PBE run on orthorhombic Co2 Fe3 Ti1(100) surface (Cmmm), film thickness 6.0 Å (remark: doubtful) finished: magnetic moment = 1.61 μB/atom
r²SCAN+rVV10 run on TiNbO4 (I-4m2) finished: magnetic moment = 0.12 μB/atom
PBEsol run on orthorhombic Fe3 Mn1(010) surface (Cmmm), film thickness 3.9 Å (remark: doubtful) finished: magnetic moment = 1.65 μB/atom
HSEsol run on orthorhombic Fe4 O12 Se1 Te1 (Cmmm) finished: magnetic moment = 0.22 μB/atom
PBE run on cubic Fe1 Ga1 Mn1 Pt1(110) surface (F-43m), film thickness 8.5 Å finished: magnetic moment = 1.43 μB/atom
r2SCAN run on C40 VSi2(0001) surface, film thickness 10.6 Å finished: magnetic moment = 0.26 μB/atom
PBEsol run on CoCu (P-6m2), (11-20) surface, 6.1 Å film finished: magnetic moment = 0.86 μB/atom
r²SCAN+rVV10 run on Mg2Ir5CoB2 (P4/mbm) finished: magnetic moment = 0.29 μB/atom
WC run on CoNi2Cu (Pmm2) finished: magnetic moment = 0.70 μB/atom
r²SCAN+rVV10 run on monoclinic Cd1 Cl4 Mn1 (P2/m), sheet, 1 layer thick finished: magnetic moment = 0.83 μB/atom
r2SCAN run on VCl3 (R-3) finished: magnetic moment = 0.50 μB/atom
revPBE run on alpha′-FeCo finished: magnetic moment = 2.28 μB/atom; vs experiment: saturation moment per atom 2.42 μB (ordered alloy)
PBE run on orthorhombic Au2 Ni1 Pd2 Pt3 (Fmm2) finished: magnetic moment = 0.20 μB/atom
PBE run on Mn3Sn (P63/mmc) finished: magnetic moment = 1.29 μB/atom
r2SCAN run on orthorhombic Cu2 Mn1 Sn1(001) surface (Cmcm), film thickness 8.6 Å finished: magnetic moment = 1.00 μB/atom
PBEsol run on PdNi (R-3m), (11-20) surface, 8.0 Å film finished: magnetic moment = 0.56 μB/atom
r2SCAN run on orthorhombic Co1 Mn1 Si1(010) surface (Pnma), film thickness 3.5 Å finished: magnetic moment = 1.62 μB/atom
PBEsol run on B20 MnSi (P2_13) finished: magnetic moment = 0.46 μB/atom; vs experiment: saturation moment per atom 0.2 μB (cubic B20, single crystal, SQUID magnetometry)
r²SCAN+rVV10 run on 1T-CrTe2, sheet, 1 layer thick finished: magnetic moment = 0.84 μB/atom
PBEsol run on orthorhombic Ni4 Rh1 (Immm) finished: magnetic moment = 0.66 μB/atom
PW91 run on VCoPd3Ni3 (P-4m2) finished: magnetic moment = 0.42 μB/atom
PBEsol run on awaruite (Ni3Fe), (111)-oriented surface, film thickness 6.0 Å finished: magnetic moment = 1.26 μB/atom
PBEsol run on hexagonal Co3 Ge2(11-20) surface (P-6m2), film thickness 5.8 Å finished: magnetic moment = 0.55 μB/atom
PBEsol run on orthorhombic Co1 Fe1 Ni1 (Imm2) finished: magnetic moment = 1.58 μB/atom; vs experiment: Fe0.3333Co0.3333Ni0.3333 (alloy, Fm-3m): saturation moment per atom 1.7 μB (5 K, SQUID magnetometry)
AM05+U run on orthorhombic ordered Hf0.5Ti0.5Mo0.5W0.5O4 (Pmmm) finished: magnetic moment = 0.25 μB/atom
optB86b-vdW run on B2 FeAl(110) surface, film thickness 6.1 Å finished: magnetic moment = 0.79 μB/atom
PBEsol run on SrEuTi2O6 (Fm-3m) finished: magnetic moment = 0.68 μB/atom
PBE run on tetragonal Cr1 Cu1 Fe1 Ni1(110) surface (P4mm), film thickness 3.4 Å finished: magnetic moment = 0.81 μB/atom
r2SCAN run on FeRhGe (P-62m) finished: magnetic moment = 1.00 μB/atom
r2SCAN run on Pd, (10-10) film, ca. 14 Å thick, outermost palladium exchanged for ruthenium finished: magnetic moment = 0.79 μB/atom
LDA run on cubic Ag3 V1(111) surface (Pm-3m), film thickness 7.2 Å finished: magnetic moment = 0.86 μB/atom
PBE run on tetragonal Ga2 Ni1 Se4(101) surface (I-42m), film thickness 4.9 Å finished: magnetic moment = 0.29 μB/atom